{"formula": "orthorhombic silver aluminium oxide", "case": "+0.5% biaxial strain in the (001) plane", "xc": "DFT-PBEsol", "average volume per atom [Å³ per atom]": 12.6, "experiment": "unstrained AgAlO2 (Pna21): volume = 12.73 Å³/atom (diffraction)"}
{"formula": "Pb4HgTe5", "sg": "I4/mmm", "case": "-1% biaxial strain in the (001) plane", "xc": "GFN1-xTB (tight binding)", "average volume per atom [Å³ per atom]": 29.1}